Calculated properties

Crystal  Space group  System  measured  Method  Result
Ga4Cu2YCa (110) surface  #38  8.9 Å thick film  -  SevenNet-0 (machine-learned potential)  surface energy 1.07 J/m^2
YGe2TaO8  #119  La substitutional on Y (La_{Y}), substitution level 1/4  -  B3PW91  theoretical maximum bandgap in the neighbourhood of the Fermi energy 5.341 eV; theoretical gap between the highest occupied and lowest unoccupied levels 5.341 eV
Sn2ZrS6  #162  2D form, 3-layer slab  -  r2SCAN+D3(BJ)  E_vac − E_VBM 6.90 eV
skippenite (Bi2Se2Te)  R-3m  -  Bi2Se2Te (alloy, R-3m): band gap = 0.25 eV (ARPES at 10-80 K)  DD-RSH-CAM  theoretical maximum bandgap in the neighbourhood of the Fermi energy 1.082 eV; theoretical gap between the highest occupied and lowest unoccupied levels 1.082 eV